Simulation summary

Q: What does DFT-r2SCAN give for a neutral missing N atom (v_N) in trigonal BAs3N [P312, no. 149]?
A: The total magnetic moment difference (cell with one vacancy minus perfect cell) is 0.00 Bohr magnetons.

Task: estimate the DFT-r2SCAN result for orthorhombic PrRu2B2 [Fddd, no. 70] (remark: 4f moments left out).
Answer: magnetic moment 0.00 Bohr magnetons per atom

Task: estimate the DFT-r2SCAN result for triclinic NiCuAu6In [P1, no. 1].
Answer: magnetic moment 0.00 Bohr magnetons per atom

Task: estimate the DFT-r2SCAN result for tetragonal BaMg2Al2N4 [P4/m, no. 83].
Answer: bulk elastic modulus 135 GPa

Task: estimate the r²SCAN+rVV10 result for the (110) surface of OsSiTe [Pmn21].
Answer: specific surface energy 1.29 J/m^2

Task: estimate the DFT-r2SCAN result for tetragonal Mg2Ru3Al2 [I4/mmm, no. 139].
Answer: mass density 6.43 g/cm3, energy above the lowest-energy combination of other phases 88 meV atom⁻¹, atomization energy per atom 4.58 eV/atom and DOS at E_F 0.75 per eV per atom

Experimentally, CuGeO3 (Pmma) has a bulk modulus of 40 GPa (energy-dispersive synchrotron X-ray diffraction).
Task: estimate the r²SCAN+U result for CuGeO3 [P21/c].
Answer: bulk elastic modulus 181 GPa

Task: estimate the r²SCAN+rVV10 result for a (410) slab of orthorhombic Zr2S [Pnma, no. 62].
Answer: specific surface energy 1.83 J/m^2

Task: estimate the DFT-PBEsol result for Hf5In2B8 [P-6m2].
Answer: mass density 10.91 g/cm3, energy above the lowest-energy combination of other phases 27 meV atom⁻¹ and DOS at E_F 0.32 per eV per atom

Q: What does DFT-HSE06 give for rhombohedral Mg5S6 [R-3m, no. 166]?
A: The theoretical bandgap is 2.99 eV.

Task: estimate the DFT-r2SCAN result for cubic FeNiAl2 [Fm-3m, no. 225].
Answer: mass density 5.91 g/cm3, energy above the lowest-energy combination of other phases 37 meV atom⁻¹, atomization energy per atom 4.57 eV/atom and DOS at E_F 0.31 per eV per atom

In the lab, Li3N (P6/mmm) shows a formation enthalpy of -164 kJ/mol, or -0.425 eV/atom.
Q: What does DFT-HSE06 give for cubic Li3N [Pm-3m, no. 221]?
A: The enthalpy of formation is -0.37 eV/atom.

Q: What does r²SCAN+rVV10 give for orthorhombic BaCdTiTe4 [Ama2, no. 40]?
A: The mass density is 5.29 g/cm3, the energy above the lowest-energy combination of other phases is 83 meV atom⁻¹ and the atomization energy per atom is 3.67 eV/atom.

Task: estimate the r²SCAN+U+rVV10 result for monoclinic GeMoO5 [P2/c, no. 13].
Answer: enthalpy of formation -1.81 eV/atom

Q: What does DFT-r2SCAN give for hexagonal Nb5Ge4 [P6_3/mcm, no. 193]?
A: The mass density is 8.44 g/cm3, the energy above the lowest-energy combination of other phases is 40 meV atom⁻¹, the atomization energy per atom is 5.76 eV/atom and the DOS at E_F is 0.53 per eV per atom.

Task: estimate the DFT-r2SCAN result for a (102) slab of orthorhombic Y2ZnAl3 [Fmmm, no. 69].
Answer: work function 3.84 eV